formula, space group, theory, average volume per atom [Å³ per atom], experiment
SnAu5, R32, HISS, 18.3, volume = 17.88 Å³/atom (diffraction)
W3ZrHf2N6, P3, DFT (PBEsol), 11.4, -
ScSbSe3, R3m, rVV10, 26.4, -
FeCo3Ni2, P-1, r2SCAN meta-GGA, 10.9, -
TiZnNa2SSe3, Cm, r2SCAN meta-GGA, 24.2, -
ordered Cu2ZnSn0.5Ge0.5Se4, C2, r2SCAN meta-GGA, 22.5, -
ordered InBiS0.5Se0.5Te2, Cm, rVV10, 31.9, -
InAl3Sb2As2, P1, PET-OMat-S (machine-learned potential), 28.2, -